Calculated properties

In experiments on CoPt (CuAu type, P4/mmm), the saturation moment per atom is 1 μB (0 K, ordered state).
Q: What does PBE give for L11 CoPt?
A: The net magnetization is 1.09 μB per atom.

Task: estimate the PBEsol result for CaMgMn₂Bi₄ [Pmm2, No. 25] (under an applied pressure of 4 GPa).
Answer: net magnetization 0.00 μB per atom

When unstrained Mn3O4 (spinel, I41/amd) is measured, the saturation moment per atom is 0.2643 μB (single crystal, magnetometry).
Q: What does PBEsol give for Mn₃O₄ [Fdd2, No. 43] (-2.4% strain applied along the [001] axis)?
A: The net magnetization is 0.00 μB per atom.

Task: estimate the PBE result for Li4RuIrO6 [C2].
Answer: net magnetization 0.25 μB per atom